Crystal; Symmetry; System; Method; Remark; Net moment [μB/atom]; expt.
MnFe₂Co; R3̄m, no. 166; -; HISS; -; 3.11; -
NiWO₄; P2/c, no. 13; -; HSEsol; not the ground state; 0.33; -
FePdCu₂; P4mm, no. 99; ε_[100] = -1%, uniaxial; r²SCAN; -; 0.83; -
Ni₂SiO₄; Fd3̄m, no. 227; biaxially strained by +3% in the (111) plane; GGA-PBEsol; -; 0.57; -
Mn₂CoSn; F4̄3m, no. 216; +2.4% strain along the [111] axis, no transverse cell relaxation; revTPSS; -; 2.12; unstrained Mn2CoSn (F-43m): saturation moment per atom = 0.745 μB (polycrystal, 5 K, SQUID)
TiFe₄Au; F4̄3m, no. 216; -; TM; doubtful; 1.36; -
CoPt3O6; Cmmm; at 8 GPa; AM05+U+SOC; not the ground state; 0.30; -
MnNi₅; Cmmm, no. 65; -; MS-B86bl; -; 1.14; -
TiPtFeAl; I4̄m2, no. 119; -; GGA-PBEsol; -; 0.25; -
NdOF; P4/nmm, no. 129; -; HSE06; -; 1.00; -
Mn₄Ni₄BiSb₃; P4̄3m, no. 215; -; GGA-PBEsol; -; 1.33; -
MnTe; Cmc21; +2.4% biaxial strain in the (100) plane; LDA; -; 0.00; -
ZrCoCuZn; F-43m; -; PBEsol+SOC; -; 0.11; -
Fe₆AlGe; P4/mmm, no. 123; -; LDA; -; 1.53; -
ordered EuSe₀.₂₅Te₀.₇₅; R3̄m, no. 166; -; GGA-PBEsol; -; 3.49; -
CoNi₃Cu₈; P3̄m1, no. 164; -; GGA-PBEsol; -; 0.21; -
CrPdNi₄; F4̄3m, no. 216; -; HSE06; not the ground state; 1.21; -
CoCuPd₈; Cmmm, no. 65; at 9 gigapascals; vdW-DF; -; 0.38; -
AgCuAsO₄; I4̄, no. 82; -; SCAN0; -; 0.14; -
NiSn; P63/mmc; on the lattice of AuSn; HSE06; -; 0.10; -
Sn2MnTe4; C2/m; -; rev-vdW-DF2+SOC; -; 0.55; -
GdFClI; R3m, no. 160; -; HSE06+D3(BJ); -; 1.75; -
ZrVS3Se; P3m1; on the lattice of ZrSnS3Se; r2SCAN+rVV10; -; 0.17; -
Gd₃GaO; Pm3̄m, no. 221; ε_[001] = -1.2%, uniaxial; r²SCAN; not the ground state; 4.43; -
PrCu₂B₂; Fmmm, no. 69; -; SCAN+rVV10; -; 0.38; -
ordered Zr₀.₅Ti₀.₅Mn₂; F4̄3m, no. 216; -; mBEEF; doubtful; 0.78; -
CaTi2Cu3; P4/mmm; -; HSE06; -; 0.41; -
NiCo₃; Pm3̄m, no. 221; same cell size and shape as MoCo₃; r2SCAN+SOC; -; 1.58; -
GdSnN; P4/nmm; at 0.5 GPa; HSE06; -; 2.19; -
Co₃Si; Fm3̄m, no. 225; -; HSE06; -; 1.14; -
ordered Mn₃GaSn₀.₅Si₁.₅; Cmmm, no. 65; -; PBEsol+SOC; -; 0.84; -
Sr₂Fe₂OS₂Cl₂; I4/mmm, no. 139; -; HSE06; -; 0.89; -